First-principles data

Compound & Symmetry & Case & Theory & Remark & Result & experiment \\
\hline
orthorhombic hafnium germanate (HfGeO$_4$) & Cmmm & -1.5% biaxial strain parallel to (001) & LDA & - & lowest optical-branch frequency at the BZ center (negative for an imaginary mode) 101.5 cm^-1 & - \\
tetragonal ordered AlP$_{0.5}$As$_{0.5}$ & P-4m2 & +2.4% biaxial strain parallel to (001) & HSE06@PBE & - & calculated band gap 1.95 eV & - \\
rhombohedral Li$_2$NbO$_6$Ta & R-3 & - & optB88-vdW & - & orientationally averaged effective hole mass (harmonic average) 1.716 m_0 & - \\
wurtzite indium(III) antimonide & P6$_3$mc & -2% biaxial strain parallel to (0001) & LDA & - & lowest optical-branch frequency at the BZ center (negative for an imaginary mode) 29.41 cm^-1 & - \\
ZnWO4 & P2/c & +2% uniaxial strain along [010] & PBE0@PBE & - & calculated band gap 5.31 eV & - \\
hexagonal potassium iodide (KI) & P6$_3$/mmc & 1 GPa & PET-MAD-S 1.6 (machine-learned potential) & - & V/N 41.4 Å^3/atom & KI (Fm-3m) at ambient pressure: volume 44.09 Å³/atom (diffraction) \\
Ti2PdZn & P4/mmm & -3% biaxial strain in the (001) plane & AM05 & - & DOS near E$_F$ (about ±0.2 eV) 1.086 states/eV per atom; average electron speed at the Fermi level 2.379 10⁵ m/s & - \\
rhombohedral F$_6$LiPt & R-3 & uniaxial strain ∥ [0001]: +1% & PBE & doubtful & cell length a 5.156 Å & unstrained F6LiPt (R-3): a = 5.027, c = 13.656 Å (299 K, synchrotron powder XRD) \\
SrCaTi2O6 & I-42m & - & MACE-MPA-0 (machine-learned potential) & - & enthalpy of formation -3.28 eV atom⁻¹ & - \\
orthorhombic CNTaW & Pmm2 & -1% biaxial strain parallel to (001) & PBEsol & - & maximum first-shell bond length around tantalum 2.214 Å; ε$_{zz}$ (z normal to the (001) plane) 0.593 % & - \\
GeS$_6$TaV & - & 2D sheet, uniaxially strained in-plane by +3%, normal to a shortest lattice vector & PBE & - & CBM depth below vacuum 5.52 eV & - \\
tetragonal gadolinium oxybromide (GdOBr) & P4/nmm & -3% biaxial strain parallel to (001) & HSE06 & - & magnetic moment 2.33 μ_B/atom & - \\
rhombohedral GaInO$_3$ & R32 & - & PBE & - & calculated band gap 1.67 eV & GaInO3 (β-Ga2O3 type, C2/m): band gap 3.3 eV (approximate) \\
cubic perovskite yttrium orthoaluminate & Pm-3m & 5 GPa & PBE & - & calculated minimum direct band gap 3.472 eV & - \\
Fe2CoNi3B6 & Amm2 & - & PBEsol & - & maximum first-shell bond length around cobalt 2.127 Å & - \\
tetragonal zinc arsenide (Zn$_3$As$_2$) & P4$_2$/nmc & constrained to the Zn$_3$P$_2$ lattice & PBE & - & average nearest-neighbor distance 2.411 Å; average As-site bond length (first coordination sphere) 2.460 Å & - \\